A15 Nb3Sb
functional: vdW-DF3-opt2
computed energy band gap: 0.00 eV
observed: band gap 0 eV (A15, a metal, no gap)

monoclinic Rb3BAs2 [C2/c, No. 15]
functional: GW (G0W0@PBEsol)
computed energy band gap: 2.38 eV

monoclinic Cd3MgS2Te2 [Pm, No. 6], in the unit cell of MgZn3S2Te2
functional: DFT-HSE06
computed energy band gap: 1.89 eV

tetragonal ZrTi4N4 [I4/m, No. 87], in the unit cell of Hf4ZrN4
functional: DFT-HSE06
computed energy band gap: 0.00 eV

orthorhombic Nb2BaO6 [Pbam, No. 55]
functional: HISS
computed energy band gap: 4.88 eV
observed: Nb2BaO6 (C2221): band gap 3.84 eV (powder, diffuse reflectance)

LaIr2Ga2 [I4/mmm]
functional: DFT-PBEsol
computed energy band gap: 0.00 eV

wurtzite BeSe [P63mc], +4.5% shear strain between [1-100] and [11-20]
functional: DFT-HSE06
computed energy band gap: 3.85 eV
observed: unstrained BeSe (F-43m): band gap 4.0 eV

monoclinic Ru2Ni2Sr2SiGe3 [C2, No. 5]
functional: DFT-PBEsol
computed energy band gap: 0.00 eV